Calculated properties

* V2GeO4F2 (Pnma), +1% biaxial strain in the (100) plane: PBEsol mean atomic volume 11.3 Å3/atom; vs lab value: unstrained V2GeO4F2 (Pnma): volume 11.33 Å³/atom (diffraction)